According to LDA, WReS2Se2 (P-6m2) (at 6 GPa) has a computed band-gap energy of 0.0 eV. According to WC, Hf$_{2}$NbTiO$_{8}$ (Pmm2) has a computed band-gap energy of 0.0 eV. At the HSEsol level, tetragonal lanthanum oxyfluoride shows a computed band-gap energy of 6.1 eV. At the vdW-DF level, Ir$_{4}$Cd (R-3m) ((0001) in-plane biaxial strain of +0.75%) shows a computed band-gap energy of 0.0 eV. At the HSE06@PBE level, CsBiF$_{4}$ (R-3m) (3 GPa) shows a computed band-gap energy of 6.1 eV. At the WC level, Ga$_{2}$AlPAs$_{2}$ (C2) ((001) in-plane biaxial strain of +2.25%) shows a computed band-gap energy of 1.0 eV. According to GW (G₀W₀@LDA), ScAlN2 (P3m1) has a computed band-gap energy of 4.2 eV. According to PBE+D3(BJ), Ga6Al2TeSe7 (P3m1) (at 4 GPa) (remark: doubtful: the gap is so narrow that the bands may be crossed or inverted) has a computed band-gap energy of 0.1 eV. At the PBEsol level, SrBa$_{2}$F$_{6}$ (P-3m1) (sheared by +3.38% between the [0001] and [11-20] axes) shows a computed band-gap energy of 6.7 eV. At the HSE06@PBE level, WMo$_{3}$Se$_{8}$ (P-6m2) shows a computed band-gap energy of 1.3 eV. According to GW (G₀W₀@PBEsol), GeSiO$_{4}$ (Cmmm) has a computed band-gap energy of 5.6 eV. At the LDA level, Ge$_{5}$Sn (I-4m2) (ε = +1.5% along [001], all other strain components zero) shows a computed band-gap energy of 0.0 eV. According to PBEsol, HfZrO4 (Cmmm) has a computed band-gap energy of 3.6 eV. According to PBE, Na$_{2}$Ta$_{2}$P$_{3}$Cl$_{3}$ (Amm2) has a computed band-gap energy of 0.0 eV. According to PBE, TiSiC$_{2}$ (P3m1) has a computed band-gap energy of 1.0 eV. At the LDA level, BiSbSe$_{3}$ (Cm) (remark: doubtful: the gap is so narrow that the bands may be crossed or inverted) shows a computed band-gap energy of 0.1 eV. At the LDA level, Cu$_{2}$ZnSiTe$_{4}$ (I-42m) shows a computed band-gap energy of 0.2 eV. Experimentally, it has a band gap of 1.47 eV (tetragonal). According to PBEsol, K$_{2}$WF$_{4}$Cl$_{2}$ (P4/mmm) has a computed band-gap energy of 0.0 eV. According to HSE06@PBE, Sr$_{2}$InTaO$_{6}$ (C2/m) ((100) in-plane biaxial strain of +2%) has a computed band-gap energy of 5.4 eV. Experimentally, unstrained Sr2InTaO6 (P21/c) has a band gap of 3.84 eV (powder, diffuse reflectance). At the PBEsol level, ZrTa$_{3}$WC$_{5}$ (Cm) ((010) in-plane biaxial strain of +0.75%) shows a computed band-gap energy of 0.0 eV. According to PBE0@PBE, NaLiTaNbO6 (R3) (+1% uniaxial strain along [1-100], other dimensions held) has a computed band-gap energy of 5.8 eV. At the PBE level, Pt$_{3}$NiAl$_{4}$ (R3) ((0001) in-plane biaxial strain of +0.5%) shows a computed band-gap energy of 0.0 eV. According to GW (G₀W₀@PBE), wurtzite aluminum arsenide has a computed band-gap energy of 2.4 eV. In experiments on AlAs (zincblende, F-43m), the band gap is 2.15 eV (300 K, indirect, excitonic gap, photoluminescence). According to r2SCAN, CaCuP (P6$_{3}$/mmc) (-3% uniaxial deformation along [0001]) has a computed band-gap energy of 0.2 eV. Measurements on CaCuP (hexagonal, planar Cu-P sheets, P63/mmc) find an optical gap of 2.5 eV (film, optical transmission and reflection). At the PBEsol level, TaRuCN (Pmm2) (4 GPa) shows a computed band-gap energy of 0.0 eV. According to r2SCAN, Zr$_{3}$Si$_{3}$N$_{8}$ (P-6) (fixed Ge$_{3}$Si$_{3}$N$_{8}$ cell) has a computed band-gap energy of 1.4 eV. According to r2SCAN, NaHg$_{3}$ (Pm-3m) has a computed band-gap energy of 0.0 eV. At the PBEsol level, Ru$_{6}$GeAs (R-3m) shows a computed band-gap energy of 0.0 eV. At the r2SCAN level, InGa$_{3}$N$_{4}$ (P-6m2) (fixed InAl$_{3}$N$_{4}$ cell) shows a computed band-gap energy of 1.3 eV. Measurements on In0.25Ga0.75N (alloy, wurtzite, P63mc) find a band gap of 2.71 eV (film, spectroscopic ellipsometry). According to HSE06, CdZnS$_{2}$ (P-4m2) ((001) in-plane biaxial strain of -4.5%) has a computed band-gap energy of 2.1 eV. According to HSE03, Si3As4 (P31c) (-1.2% biaxial strain in the (0001) plane) has a computed band-gap energy of 0.6 eV. According to PBEsol, Ba$_{2}$BiTaO$_{6}$ (Amm2) (fixed Pb$_{2}$BiTaO$_{6}$ cell) has a computed band-gap energy of 0.8 eV. Experiment gives Ba2BiTaO6 (R-3) a band gap of 3.2 eV (film, 40 nm, optical absorption).